Task: estimate the PBEsol result for cubic Zr-Pd-Ga compound ZrPd2Ga (Fm-3m).
Answer: density of states within about 0.2 eV of the Fermi level 0.652 states/eV per atom and mean Fermi velocity 4.058 10⁵ m/s

Q: What does PET-MAD-S 1.6 (machine-learned potential) give for rhombohedral indium gallium aluminum antimonide InGaAl3Sb5 (R3m) (R3m order with 21% unlike pairs)?
A: The shear modulus (Hill average) is 25.03 GPa, the Young's modulus (Hill average) is 64.05 GPa, the elastic constant C11 is 86.30 GPa, the elastic constant C12 is 31.46 GPa, the elastic constant C13 is 26.23 GPa and the elastic constant C33 is 94.95 GPa.

Q: What does SevenNet-0 (machine-learned potential) give for Mn13Fe3 (Amm2) (+2.4% biaxial strain in the (100) plane)?
A: The volume is 11 Å³ per atom.

Q: What does r²SCAN give for monoclinic barium indium oxide BaIn2O4 (P21/m) (-0.8% biaxial strain in the (100) plane)?
A: The longest distance from In to its first shell of neighbours is 2.263 Å and the strain normal to the (100) plane is 0.532 %.

Q: What does r²SCAN give for BeFe2Si (P4/mmm) (remark: doubtful: differences from other cells or methods may come from unequal k-meshes, smearings or other settings)?
A: The shear modulus (Hill average) is 122.3 GPa, the Young's modulus (Hill average) is 312.4 GPa, the elastic constant C11 is 334.4 GPa, the elastic constant C12 is 172.5 GPa, the elastic constant C13 is 179.1 GPa and the elastic constant C33 is 370.7 GPa.

Q: What does r²SCAN50 give for rhombohedral lithium gold hydride LiAuH2 (R-3m)?
A: The calculated band gap is 3.3 eV.

Task: estimate the rVV10 result for monoclinic WZr2Se3Te3 (Cm) (at 4 GPa).
Answer: density of states within about 0.2 eV of the Fermi level 0.495 states/eV per atom, shear modulus (Hill average) 29.02 GPa, Young's modulus (Hill average) 74.90 GPa and Poisson's ratio (Hill average) 0.290

Q: What does WC give for tetragonal vanadium iron cobalt germanide VFeCoGe (P4mm)?
A: The density of states within about 0.2 eV of the Fermi level is 0.890 states/eV per atom, the mean Fermi velocity is 1.510 10⁵ m/s, the spin polarisation near the Fermi level is 30.29 % and the largest spin moment on one atom is 0.942 μB.

Task: estimate the PET-OMAD-S (machine-learned potential) result for CaIn2CdCl6 (R3).
Answer: elastic constant C44 9.78 GPa, Poisson's ratio (Hill average) 0.370, longitudinal speed of sound in a polycrystal 3.185 km/s, transverse speed of sound in a polycrystal 1.445 km/s and elastic Debye temperature 160.0 K

Q: What does r²SCAN give for rhombohedral lutetium copper oxide LuCuO2 (R-3m)?
A: The volume is 15 Å³ per atom.

Q: What does PBEsol give for orthorhombic V-Fe-Ir compound V2FeIr3 (Cmmm)?
A: The bulk modulus is 284 GPa.

Task: estimate the SCAN result for trigonal Hf-Ti-Sn compound HfTi3Sn2 (P-3m1) (remark: doubtful: it includes the strain energy of another functional's geometry).
Answer: formation energy -0.4 eV per atom

Q: What does LDA give for trigonal Hg6S4SeTe (P3m1) (-2% uniaxial strain along [11-20])?
A: The energy relative to the unstrained cell is 1.252 meV/atom and the uniaxial stress, positive in tension is -0.815 GPa.

Q: What does WC give for KLaAs (Imm2) (at 6 GPa)?
A: The density of states within about 0.2 eV of the Fermi level is 0.578 states/eV per atom.

Q: What does r²SCAN+rVV10 give for Zr3AlN (Cmcm) (+1% uniaxial strain along [010])?
A: The calculated band gap is 0.0 eV.

As measured, URu3B2 (P6/mmm) has a volume of 12.81 Å³/atom (diffraction).
Task: estimate the PBEsol result for hexagonal uranium ruthenium boride URu3B2 (P6/mmm).
Answer: volume 13 Å³ per atom

Task: estimate the HSE06 result for EuGe2-type barium silicide (+1.6% uniaxial strain along [11-20]).
Answer: density of states within about 0.2 eV of the Fermi level 0.212 states/eV per atom and mean Fermi velocity 6.697 10⁵ m/s

Task: estimate the r²SCAN+rVV10 result for orthorhombic calcium magnesium titanium oxide CaMgTi4O10 (Amm2).
Answer: hole mass (harmonic mean over directions) 2.380 m_e

Task: estimate the SOGGA result for NiGa3 (P42/mnm).
Answer: volume 15 Å³ per atom

When LaTaN2O (alloy, Imma) is measured, the band gap is 2.0 eV (optical measurement).
Q: What does MS-B86bl give for orthorhombic LaTaN2O (Fmmm)?
A: The calculated smallest direct gap is 0.892 eV.

Task: estimate the r²SCAN result for Ru4NiCu3Al8 (Amm2) (-0.5% biaxial strain in the (010) plane).
Answer: density of states within about 0.4 eV of the Fermi level 0.322 states/eV per atom, energy relative to the unstrained cell 0.660 meV/atom and mean in-plane stress, positive in tension -1.554 GPa

Experiment gives S (α (orthorhombic), Fddd) a density of 2.086 g/cm³ (298 K).
Q: What does r²SCAN+D3(BJ) give for tetragonal elemental sulfur (I4/mmm)?
A: The lattice constant a is 3.049 Å, the lattice constant c is 9.493 Å, the density is 2.414 g/cm³ and the mean distance to the nearest neighbour is 1.879 Å.

Task: estimate the HSEsol result for orthorhombic Au2CdGeS4 (Pmn21) (+1.6% biaxial strain in the (100) plane).
Answer: calculated smallest direct gap 2.228 eV

Task: estimate the TASK result for cubic Li-Ti-Pt-Ga compound LiTiPtGa (F-43m).
Answer: electron effective mass 0.72 electron masses